DFT results

Compound  Symmetry  Case  Functional  Remark  Highest zone-center phonon [cm-1]  observed
Rb3Br2Cl  Cmcm  -  PBEsol  without LO-TO splitting  117  -
lanthanum tantalate  I4₁/amd, #141  lattice parameters set to LaVO₄ values  HSE06  without LO-TO splitting  977  unstrained LaTaO4 (P21/c): highest zone-centre phonon 832 cm⁻¹ (polycrystal, 97.5% dense, infrared reflectivity fit)
KGaGe  P6₃/mmc, #194  -  PBEsol  without LO-TO splitting  272  -
AlC₂  P6/mmm, #191  lattice parameters set to AlB₂ values  PBEsol  without LO-TO splitting  360  -
LaIrAs  I4₁md, #109  -  PET-MAD-S 1.6 (machine-learned potential)  without LO-TO splitting  229  -
C16 Zr2Ni  I4/mcm  +2.25% uniaxial strain along [110]  HSE06  without LO-TO splitting  208  -
chalcopyrite silver gallium sulfide  -  -  PBEsol+SOC  without LO-TO splitting  352  highest zone-centre phonon 368 cm⁻¹ (a transverse E mode)
Nb₄B₂SnAs  P6̄m2, #187  -  PBEsol  without LO-TO splitting  631  -
CoAu₅  Cmmm, #65  -  PBEsol  not the ground state; without LO-TO splitting  165  -
LaCo₂Si  R3̄m, #166  -  HSE06  without LO-TO splitting  364  -
CuZn₅  R32, #155  -  HSE06  without LO-TO splitting  218  -
KLi₂VO₄  I4̄2m, #121  -  r2SCAN  without LO-TO splitting  833  -
MgCdSSe  Pmm2, #25  -  r2SCAN  without LO-TO splitting  334  -
Sc₂HfCu  P4/mmm, #123  uniaxial strain ∥ [001]: -1%  MACE-MPA-0 (machine-learned potential)  without LO-TO splitting  179  -
K2LiSb  R3m  -  PET-MAD-S 1.6 (machine-learned potential)  without LO-TO splitting  239  -
PdLiIn₂  Fm3̄m, #225  -  HSE12s  without LO-TO splitting  320  -